DFT results

PBE gives Heusler Co2FeIn (space group Fm-3m) a volume of 13.3 Å³ per atom. In experiments on it, the volume is 11.67 Å³/atom (diffraction).